DFT results

vdW-DF gives Cu2CdSiO4 (C2/m) a V/N of 13 Å³/atom. r2SCAN+SOC gives Cs4I5Tl (I4, #79) (remark: doubtful) a hole effective mass (harmonic mean over directions) of 3.144 m_0. GW (G₀W₀@HSE06) predicts that cinnabar (HgS) (under uniaxial strain of +0.75% in the [0001] direction) has a computed minimum direct energy gap of 2.677 eV. As measured, unstrained HgS (red HgS, P3121) has a band gap of 2.1 eV. DFT (LDA) gives Ca3S4Sr (Cmmm, #65) (remark: doubtful: it includes the strain energy of another functional's geometry) a formation energy per atom of -2.3 eV atom⁻¹. DFT-PBEsol predicts that B1 OZn (under uniaxial strain of -0.75% in the [001] direction) has a computed electronic band gap of 0.8 eV. In the lab, unstrained OZn (phase not stated) shows a band gap of 3.37 eV (direct, bulk, approximate). PET-OMat-S (machine-learned potential) gives CoFe2Pt3 (C2/m, #12) an isotropic shear modulus μ (Hill approximation) of 87.71 GPa, a VRH-averaged elastic modulus E of 229.6 GPa, a ν_VRH of 0.309, an isotropic aggregate V_P of 4.579 km/s, a speed of sound (shear waves, polycrystal) of 2.409 km/s and a Θ_D (elastic) of 334.0 K. DFT-PBEsol predicts that B4N3P (Cm, #8) (-1.5% equibiaxial strain in (001)) has an E(ε) − E(0) of 7.439 meV/atom and a ⟨σ_∥⟩ (tension positive) of -11.09 GPa. DFT-PBEsol gives Cd5OS4 (I-4m2, #119) (remark: doubtful) an average high-frequency dielectric constant of 6.969, a κ_l,avg (300 K) of 6.235 W/m-K, a lattice thermal conductivity perpendicular to the c axis at 300 K of 7.100 W/m-K, an isotopically pure lattice thermal conductivity κ_pure at 300 K, averaged over x, y and z of 6.424 W/m-K and a directionally averaged long-wavelength refractive index of 2.640. DFT-r2SCAN predicts that Cd5PbS6 (R3, #146) has a computed electronic band gap of 1.4 eV. DFT-HSE06 predicts that Ga2InLuN4 (P3m1, #156) (lattice parameters set to ScInGa2N4 values) has a computed electronic band gap of 2.1 eV. DFT-PBEsol gives LiZnN (F-43m) (+1% uniaxial strain along [111]) (remark: without LO-TO splitting) a highest Γ-point phonon frequency of 483 cm^-1. DFT-PBEsol gives CuNbO3 (C2/m, #12) a V/N of 14 Å³/atom. Experimentally, it has a volume of 13.54 Å³/atom (diffraction). DFT-r2SCAN predicts that HfO4Sr2 (Pbam, #55) (remark: without LO-TO splitting) has a highest Γ-point phonon frequency of 643 cm^-1. DFT-r2SCAN gives AgAl2AuSe4 (I-4, #82) a V/N of 24 Å³/atom. BLYP gives HfOTiZr (Immm, #71) a density of states within about 0.4 eV of the Fermi energy of 0.618 states/eV per atom. DFT-r2SCAN gives BaCa2P2 (P-3m1, #164) a V/N of 31 Å³/atom. WC predicts that AgScS2 (I-42d) has a formation energy per atom of -1.2 eV atom⁻¹. MACE-MPA-0+D3(BJ) (machine-learned potential) predicts that BiSbTe3 (P2/m, #10) has a B_0 of 38 GPa. HSEsol gives Ag4Br3Cl (Amm2, #38) (remark: doubtful: it includes the strain energy of another functional's geometry) an energy relative to the composition-weighted average of AgCl and AgBr in their P42/mnm forms of 1.563 meV/atom. HSE06+D3(BJ) gives NbVO5 (P21/m) a computed electronic band gap of 3.3 eV. DFT-PBEsol gives HgMg5S2Se2Te2 (P1, #1) (remark: doubtful) a hole effective mass (harmonic mean over directions) of 0.708 m_0. PET-MAD-S 1.6 (machine-learned potential) gives F6KTa (Fm-3m, #225) (remark: without LO-TO splitting) a highest Γ-point phonon frequency of 683 cm^-1. PET-OMat-S (machine-learned potential) gives InS (F-43m, #216) (remark: doubtful: it includes the strain energy of another functional's geometry) a structural energy difference relative to the R-3m form of 260.8 meV/atom. PET-OMat-S (machine-learned potential) gives Au2Ga2Sn (P-3m1, #164) a B_0 of 64 GPa.